Computed values

PET-OMAD-S (machine-learned potential) run on ordered MgS0.5Se0.5 (P3m1, #156) finished: average volume per atom = 24.3 Å³/atom
PET-MAD-S 1.6 (machine-learned potential) run on Au2CuSn3 intermetallic (C2/m, #12), +1.5% equibiaxial strain in (001), other strain components zero finished: strain energy Es = 5.117 meV per atom, average in-plane normal stress (+ tensile, − compressive) = 2.462 GPa
CHGNet 0.3.0 (machine-learned potential) run on In4NAs3 (Pmm2, #25), (010) biaxial strain, ε = +2% finished: strain energy Es = 2.486 meV per atom, average in-plane normal stress (+ tensile, − compressive) = 0.785 GPa
DFT-PBEsol run on ordered Sn0.75Ge0.25O2 (Cmmm, #65), +2% strain along [010], no Poisson relaxation finished: average nearest-neighbor distance = 1.981 Å, shortest Sn–neighbor distance in the first coordination shell = 2.036 Å, longest Sn bond length in the first coordination shell = 2.120 Å
PET-OMAD-S (machine-learned potential) run on rhodium silicide (RhSi) (P2_1/c, #14), ε_[001] = -3.6%, uniaxial finished: average volume per atom = 12.7 Å³/atom; vs experiment: unstrained RhSi (P21/c): volume = 13.04 Å³/atom (diffraction)
DFT-PBE run on Ag2In2SSe3 (C2, #5), ε_[100] = -1.5%, uniaxial finished: strain energy Es = 0.603 meV per atom, σ_uniaxial (tensile > 0) = -0.433 GPa
PET-MAD-S 1.6+D3(BJ) (machine-learned potential) run on In6Ga6TeS2Se9 (P31m, #157), (0001) biaxial strain, ε = +2.4% finished: average volume per atom = 27.8 Å³/atom
DFT-PBEsol run on nickel (Ni) (Fm-3m, #225) finished: average DOS within approximately ±0.2 eV of the Fermi level = 1.643 states/eV per atom, Fermi-surface average of vF = 2.885 10⁵ m/s, spin polarization near the Fermi level = -79.76 %, Hill-averaged shear modulus GH = 107.5 GPa, polycrystalline Young's modulus (Hill) = 278.5 GPa, second-order elastic constant C11 = 315.4 GPa; vs experiment: shear modulus = 78 GPa (approximate value), Young's modulus = 210 GPa (298 K), C11 = 250 GPa (single crystal, 298 K, demagnetised)
GW (G0W0 from PBE) run on Sr2HfSnO6 (strontium hafnium tin oxide) (Fm-3m, #225) finished: theoretical minimum direct band gap = 5.671 eV
DFT (LDA) run on rock-salt TiN (Fm-3m), +0.8% uniaxial strain along [111] finished: theoretical band gap Eg = 0.00 eV; vs experiment: unstrained TiN (rock-salt (B1), Fm-3m): band gap = 0 eV (a metal, no gap)
DFT-PBEsol run on Ca2PCl (P3m1, #156) (remark: doubtful) finished: mh* (harmonic average over directions) = 1.181 m0
DFT-PBE run on ZrRu3C (Pm-3m) finished: minimum optical phonon frequency ω_min at the Γ point (imaginary modes negative) = 156.7 cm⁻¹
CHGNet 0.3.0 (machine-learned potential) run on hexagonal lanthanum bromide, (0001) biaxial strain, ε = -2.4% finished: average volume per atom = 31.6 Å³/atom; vs experiment: unstrained LaBr3 (P63/m): volume = 30.98 Å³/atom (diffraction)
DFT-PBE run on ZrNb2N3 (zirconium niobium nitride) (C2/m, #12) finished: lattice constant a = 13.81 Å, b-axis lattice constant = 3.170 Å, c = 6.308 Å, mass per unit volume = 7.866 g cm⁻³, average nearest-neighbor distance = 2.202 Å, lattice parameter β (conventional cell) = 102.8 °
DFT-PBE run on InGaAl2N4 (indium gallium aluminum nitride) (Cm, #8), (001) biaxial strain, ε = -0.8% finished: average volume per atom = 12.0 Å³/atom
PBE+D3(BJ) run on SnSSe (C2/m, #12), ε_[010] = -1%, uniaxial finished: average volume per atom = 24.0 Å³/atom